Formula, Symmetry, System, expt., Functional, Result
C24H16S2, "P21/c, no. 14", at 2 GPa, -, HSE06+D3, calculated smallest direct gap 2.452 eV; hole effective mass mh* harmonically averaged over directions 2.246 m0
HfTi7N8O4, "Imm2, no. 44", -, -, DFT-HSE06, ΔHf -2.12 eV atom⁻¹
D019 WCo3, "P63/mmc, no. 194", "(10-10) biaxial strain, ε = +1.6%", unstrained WCo3 (P63/mmc): volume 11.69 Å³/atom (diffraction), EAM (force field), volume per atom 12.3 Å^3/atom
Sc4VP5, "Immm, no. 71", -, -, DFT-r2SCAN, magnetic moment per atom 0.19 μB per atom